DFT results

In experiments on CuInS2 (I-42d), the band gap is 1.53 eV (chalcopyrite), the band gap is 1.5 eV (chalcopyrite) and the density is 4.75 g/cm³ (chalcopyrite). When chalcopyrite CuInS₂ (space group I4̄2d, no. 122) is calculated with HSE06+D3, the calculated minimum direct band gap is 1.39 eV, the calculated band gap in the presence of spin-orbit coupling is 1.38 eV, the mass density is 4.88 g/cm3 and the decomposition energy ΔEd (compound minus competing phases) is -48 meV/atom.
We ran r²SCAN on Mg3NF3 (space group Pm-3m) and found that its calculated minimum direct band gap is 4.51 eV.
We ran HSE on Ba4Zr3O10 (space group I4/mmm) and found that its calculated minimum direct band gap is 4.90 eV.
When Mg2HgTe3 (space group Cc) is calculated with HSE, the calculated minimum direct band gap is 2.08 eV and the calculated band gap in the presence of spin-orbit coupling is 1.80 eV.
When dolomite-type CaSn(BO₃)₂ is calculated with HSE, the calculated minimum direct band gap is 6.31 eV.
We ran r2SCAN+rVV10 on hexagonal Ca₃AsP₂ (space group P6̄2m, no. 189) and found that its calculated minimum direct band gap is 1.34 eV.
When tetragonal Hg₂Cd₂ZnTe₅ (space group I4̄m2, no. 119) is calculated with HSE, the calculated minimum direct band gap is 0.81 eV.
When Mg3In2S6 (space group C2/m) is calculated with r²SCAN, the calculated minimum direct band gap is 2.11 eV.
We ran HSE on tetragonal K₂TeI₂Cl₄ (space group I4/m, no. 87) and found that its calculated minimum direct band gap is 2.85 eV and its calculated band gap in the presence of spin-orbit coupling is 2.31 eV.
As measured, CaMg(AsO4)F (C2/c) has a density of 3.7 g/cm³ (tilasite). When monoclinic CaMg(AsO₄)F (space group C2/c, no. 15) is calculated with r2SCANh, the calculated minimum direct band gap is 6.16 eV, the mass density is 3.83 g/cm3 and the decomposition energy ΔEd (compound minus competing phases) is -31 meV/atom.
We ran HSE on AgHg2InSe4 (space group Cm) and found that its calculated minimum direct band gap is 0.23 eV.
We ran HSE on rhombohedral ZnIn₂SnO₆ (space group R3, no. 146) and found that its calculated minimum direct band gap is 3.02 eV, its mass density is 7.05 g/cm3 and its decomposition energy ΔEd (compound minus competing phases) is 47 meV/atom.
We ran HSE on monoclinic InTa₃O₉ (space group C2/c, no. 15) and found that its calculated minimum direct band gap is 5.78 eV, its mass density is 5.32 g/cm3 and its decomposition energy ΔEd (compound minus competing phases) is 171 meV/atom.
We ran HSE on monoclinic Se₄N₄ (space group C2/c, no. 15) and found that its calculated minimum direct band gap is 2.74 eV and its calculated band gap in the presence of spin-orbit coupling is 2.73 eV.
When orthorhombic CsNdZnTe₃ (space group Cmcm, no. 63) is calculated with HSE (remark: 4f levels left out), the calculated minimum direct band gap is 2.05 eV and the calculated band gap in the presence of spin-orbit coupling is 1.78 eV.
We ran HSE on orthorhombic BaLaCuS₃ (space group Pnma, no. 62) and found that its calculated minimum direct band gap is 1.91 eV and its calculated band gap in the presence of spin-orbit coupling is 1.90 eV.
Experiment gives Sr2ZnGe2O7 (P-421m) a band gap of 4.31 eV (powder, 295 K, diffuse reflectance). When Sr2ZnGe2O7 (space group P-421m) is calculated with HSE, the calculated minimum direct band gap is 5.03 eV and the calculated band gap in the presence of spin-orbit coupling is 5.02 eV.
We ran HSE on tetragonal Pb₃O₄ and found that its calculated minimum direct band gap is 2.15 eV.
When CuIn2AsSe2 (space group I-4m2) is calculated with HSE, the calculated minimum direct band gap is 0.51 eV and the calculated band gap in the presence of spin-orbit coupling is 0.43 eV.
We ran HSE on monoclinic MgHgF₄ (space group P2₁/c, no. 14) and found that its calculated minimum direct band gap is 4.36 eV.
We ran HSE on LiCN (space group Pnma) and found that its calculated minimum direct band gap is 6.81 eV.
We ran r²SCAN on K2AuAs (space group Cmcm) and found that its calculated minimum direct band gap is 1.25 eV.
When LiAgIn2S4 (space group I-4) is calculated with HSE, the calculated minimum direct band gap is 2.40 eV and the calculated band gap in the presence of spin-orbit coupling is 2.39 eV.
We ran HSE on rhombohedral CePa₂O₇ (space group R3̄m, no. 166) and found that its calculated minimum direct band gap is 3.23 eV, its mass density is 8.92 g/cm3 and its decomposition energy ΔEd (compound minus competing phases) is 0 meV/atom.